Calculated properties

SiGe (Cc); DFT (PBEsol); average volume per atom 21.3 Å3/atom
Se (Pm$\bar{3}$m, No. 221), +1.2% isotropic strain within the (001) plane; DFT (PBEsol); average volume per atom 22.0 Å3/atom; vs experimental value: unstrained Se (P21/c): volume 30.13 Å³/atom (diffraction)
Br6 Cs2 Se1 (Fm$\bar{3}$m, No. 225); DFT (PBE); average volume per atom 38.3 Å3/atom
normal spinel Mg2TiO4 (Fd-3m), at 7.5 GPa; DFT (PBE); average volume per atom 10.3 Å3/atom
L10 AuCu (P4/mmm), +0.5% biaxial strain in the (001) plane; r2SCAN meta-GGA; average volume per atom 14.6 Å3/atom; vs experimental value: unstrained AuCu (P4/mmm): volume 14.39 Å³/atom (diffraction)
2H-CuInO2 (P63/mmc), -1% biaxial strain in the (0001) plane; DFT (PBEsol); average volume per atom 13.5 Å3/atom; vs experimental value: unstrained CuInO2 (R-3m): volume 13.60 Å³/atom (diffraction)
Ge2SiN4 (Imma); MACE-MPA-0 (machine-learned potential); average volume per atom 9.5 Å3/atom
elpasolite Cs₂AgInCl₆; revPBE; average volume per atom 32.2 Å3/atom; vs experimental value: volume 28.68 Å³/atom (213 K, diffraction)
ordered Hf$_{0.25}$Zr$_{0.75}$O$_{2}$ (C2/m, No. 12), -3% [010] uniaxial strain; DFT (PBEsol); average volume per atom 12.5 Å3/atom
C2 Cu1 In1 O6 (R$\bar{3}$, No. 148), external pressure of 1.5 GPa; DFT (PBEsol); average volume per atom 10.2 Å3/atom
Ce1 Ni1 Si2 (Cmcm, No. 63); MACE-MPA-0 (machine-learned potential); average volume per atom 17.1 Å3/atom
Li8 O1 S3 (Pm$\bar{3}$m, No. 221), +1.5% isotropic strain within the (001) plane; DFT (PBEsol); average volume per atom 13.6 Å3/atom